PET-MAD-S 1.6 (machine-learned potential) predicts that NaPoSe2 (I4_1/amd, #141) has a bulk modulus B of 41 GPa. WC predicts that Ca2CuNi3Si2 (P3m1, #156) (remark: doubtful: it includes the strain energy of another functional's geometry) has a ΔH_f of -0.51 eV/atom. N12-SX predicts that CuHg2GaSe2S2 (Fmm2) (1 + 1 superlattice) has a computed electronic band gap of 0.66 eV. HSE06+D3 predicts that a 2D form of As2STe2 (bilayer, parallel stacking, Te over S) has a computed electronic band gap of 1.20 eV. PET-OMat-S (machine-learned potential) gives A15 vanadium-gallium (Pm-3n, #223) a ΔH_f of -0.17 eV/atom. revTPSS predicts that InSiSr2 (Amm2, #38) has a R at 589 nm of 46.15 %, an index of refraction n for 589 nm light of 3.001, an imaginary refractive index (589 nm) of 2.507, an index of refraction n for 193 nm light of 1.049 and an imaginary refractive index (193 nm) of 1.644. r²SCAN predicts that wurtzite magnesium oxide has a bulk modulus B of 121 GPa. When MgO (phase not stated) is measured, the bulk modulus is 160 GPa (single crystal, adiabatic, Birch-Murnaghan fit, shock-wave Hugoniot). r²SCAN predicts that CoFeGa2Ir2Mn2 (P-4m2, #115) (remark: doubtful: the cell's symmetry or starting geometry may have kept it from a lower structure) has a N(E) within ~0.4 eV of E_F of 0.564 states/eV per atom and a spin polarization near E_F of -6.94 %. vdW-DF-C09 predicts that Pb2HfZrO6 (Amm2) (1 + 1 superlattice) has an average electron effective mass of 0.33 mₑ. MS0 predicts that KTO (Pm-3m, #221) has a cell volume per atom of 12.8 Å3/atom. As measured, it has a volume of 12.69 Å³/atom (298 K, diffraction). PET-OMat-S (machine-learned potential) predicts that Ca2HfSb4Ti (P2/m, #10) (periodic 1/1 multilayer) has a Hill shear modulus of 25.45 GPa, an E_Hill of 66.02 GPa, a Poisson's ratio ν_H in the Hill approximation of 0.297, a longitudinal wave velocity of the polycrystalline aggregate of 3.826 km/s, a transverse sound velocity v_t of the polycrystalline aggregate of 2.056 km/s and a Debye temperature derived from elastic moduli of 226.8 K. HSE predicts that indium nitride (P4_2/mnm, #136) has a photon energy at which the absorption coefficient reaches 10 μm⁻¹ of 2.702 eV, a R at 589 nm of 16.90 %, an index of refraction n for 589 nm light of 2.358, an imaginary refractive index (589 nm) of 0.274, an index of refraction n for 193 nm light of 2.096 and an imaginary refractive index (193 nm) of 1.111. Experimentally, InN (wurtzite, P63mc) has a refractive index of 2.9 (300 K). GGA-PBEsol gives Sr6SeTeS4 (C2) a cell volume per atom of 28.8 Å3/atom. PET-OMat-S (machine-learned potential) gives Ir3Ni2Pt (P3m1, #156) a ΔH_f of 0.09 eV/atom. PBEsol+SOC predicts that HZO (Pm, #6) (periodic 1/1 multilayer) has a cell volume per atom of 11.1 Å3/atom. r²SCAN predicts that Y2SiGe (Amm2) (1 + 1 superlattice) has a cell volume per atom of 22.2 Å3/atom. HSE gives InScSeTe (Pm, #6) (periodic 1/1 multilayer) a computed electronic band gap of 0.00 eV. PET-OMat-S (machine-learned potential) gives AgCd10Cu (P4/mmm, #123) (periodic 2/2 multilayer) a cell volume per atom of 21.0 Å3/atom. WC predicts that Ca2GeN4Si (I-4, #82) (remark: doubtful) has a hole eff. mass (directional harmonic avg.) of 1.273 mₑ. v2-sregTM predicts that MnRu2Sb (P4/mmm, #123) has a N(E) within ~0.4 eV of E_F of 0.524 states/eV per atom, a spin polarization near E_F of 76.79 % and a maximum local spin moment of 3.475 μ_B. Measurements on MnRu2Sb (Fm-3m) find an ordered moment of 4.4 μB (for Mn, neutron diffraction). r²SCAN predicts that Ag2HfTi (P2_1/m, #11) (periodic 4/4 multilayer) has a ΔH_f of -0.07 eV/atom. r²SCAN predicts that CoLaSi3 (I4mm, #107) has a cell volume per atom of 16.7 Å3/atom. r²SCAN predicts that As2Cu2GeSiTe2 (R3m, #160) (periodic 1/1 multilayer) has a cell volume per atom of 24.0 Å3/atom. mBEEF predicts that GeIrP (Pmn2_1, #31) has a ΔH_f of -0.48 eV/atom.